formula, symmetry, theory, remark, enthalpy of formation [eV/atom], experimental value
CrMoS4Cl, P4/nmm, rVV10, -, -0.55, -
Hf2TiNi4Ge4, Immm, HSE, -, -0.69, -
trimanganese silicide, "P63/mmc, #194", SCAN+rVV10, not the ground state; doubtful: it includes the strain energy of another functional's geometry, -0.14, Mn3Si (Fm-3m): formation enthalpy -136.8 kJ/mol
iodine trichloride, "P-1, #2", PET-MAD-S 1.6 (machine-learned potential), doubtful: it includes the strain energy of another functional's geometry, -0.33, formation enthalpy -88.5 kJ/mol (298 K)
CsRbPdC2, "P3m1, #156", LDA, -, 0.06, -
Cd2SnS2Te, "P3m1, #156", GGA-PBEsol, -, -0.41, -
C10H10I2CdN6O2, "P-1, #2", rVV10, -, -0.28, -
ZrSi6CGe6, "R3m, #160", GGA-PBEsol, -, 0.19, -
TiFeAs, "P-62m, #189", LDA, doubtful: it includes the strain energy of another functional's geometry, -0.81, -
ZrHfSnS6, "P3m1, #156", rev-vdW-DF2, -, -1.32, -
Hf6Co4Si3Ge3, "Amm2, #38", SevenNet-0 (machine-learned potential), -, -0.78, -
NaBaP, F-43m, GGA-PBEsol, -, -0.76, -
Mg4CdTe5, "P3m1, #156", r²SCAN, -, -0.96, -
CsCl-type lanthanum bismuthide, -, MS0, -, -0.92, "LaBi (NaCl type, Fm-3m): formation enthalpy -53 kcal/mol"
PbGe3C2, "P3m1, #156", GGA-PBEsol, -, 0.81, -
MgZnTiO4, "Cm, #8", GGA-PBEsol, -, -2.45, -
HfZrTiN3, "P21/m, #11", PET-MAD-S 1.6 (machine-learned potential), -, -1.94, -
UFeAl, P-62m, r²SCAN, doubtful, -0.13, formation enthalpy -74.1 kJ/mol (high-temperature calorimetry)
Ni4IrPdGe2, P-4m2, rev-vdW-DF2, doubtful: it includes the strain energy of another functional's geometry, -0.20, -
MoCr3Al2C2, "P3m1, #156", SCAN, doubtful: it includes the strain energy of another functional's geometry, -0.07, -
InCuS2, "R-3m, #166", r²SCAN, -, -0.53, "InCuS2 (I-42d): formation enthalpy -222 kJ/mol (give or take 0.034, from 902 to 1,110 K, by Knudsen-cell mass spectrometry)"
Hf2V3Cu, "R-3m, #166", PET-OMat-S (machine-learned potential), -, -0.02, -
La2NiCu, "P4/mmm, #123", HSE, doubtful: it includes the strain energy of another functional's geometry, -0.20, -
CuAuNiSn2, "P3m1, #156", GGA-PBEsol, -, -0.13, -
CoFe7, "Fm-3m, #225", TM, doubtful: it includes the strain energy of another functional's geometry, 0.16, -
Zr3C, "P6322, #182", GGA-PBEsol, -, -0.41, -
Ca3SO6, "R-3, #148", HSE, -, -2.30, -
PbZnOTe, "P63mc, #186", GGA-PBEsol, -, -0.76, -
Na4SnPb3Br12, I4/m, TM, doubtful: it includes the strain energy of another functional's geometry, -1.17, -
Tl2PbF2I4, "I4/mmm, #139", SevenNet-l3i5 (machine-learned potential), -, -0.99, -
Zr2TaTe6, "C2/m, #12", mBEEF, doubtful: it includes the strain energy of another functional's geometry, -0.71, -
CdMoF6, P63/mmc, WC, doubtful: it includes the strain energy of another functional's geometry, -2.09, -